First-principles data

tetragonal KNaFeF₄ (space group No. 107) by DFT-LDA → magnetic moment per atom 0.00 μ_B/atom
monoclinic Ti₄CN₃ (space group No. 12), +2.4% biaxial strain parallel to (001) by DFT-LDA → N(E) within ~0.2 eV of EF 0.371 states/eV per atom
monoclinic NbW₂TaSi₅ (space group No. 8) by PET-OMat-S (machine-learned potential) (remark: without LO-TO splitting) → highest-frequency Γ mode without LO–TO splitting 443 cm⁻¹
trigonal TlGaSSe (space group No. 156) by r2SCAN+rVV10 → calculated band-gap energy 0.38 eV
trigonal TiO₂ (space group No. 154) by rigid-ion Morse (force field) → average volume per atom 19.2 Å^3/atom [measured: TiO2 (P42/mnm): volume 10.41 Å³/atom (diffraction)]
wurtzite InN, +2.4% biaxial strain in (0001), no Poisson relaxation by GFN1-xTB (tight binding) → strain energy Es 10.35 meV per atom, mean in-plane normal stress in the tension-positive convention 3.755 GPa
monoclinic ZrTi₂PdSi₄ (space group No. 6), +0.5% biaxial strain parallel to (010) by PET-OMat-S (machine-learned potential) → average volume per atom 15.8 Å^3/atom
InGaAl2N4 (space group P3m1) by HSE06@PBE → calculated smallest direct gap 2.133 eV
wurtzite MgO by GGA-PBE (remark: doubtful: it includes the strain energy of another functional's geometry) → total energy with respect to the NaCl-type structure 75.31 meV per atom
trigonal CoAg₂Al₃ (space group No. 156), collinear AFM, moments changing sign from one (0001) plane to the next by BLYP → N(E) within ~0.4 eV of EF 0.582 states/eV per atom, largest single-site spin moment (m_max) 0.887 μ_B
tetragonal Cu₂MnPbTe₄ (space group No. 121), at 4 GPa by DFT-LDA → calculated band-gap energy 0.00 eV
LiGa2 (space group Fm-3m), on the lattice of AuGa2 by PBE+SOC → N(E) within ~0.2 eV of EF 0.442 states/eV per atom, average electron speed at the Fermi level 10.93 10⁵ m/s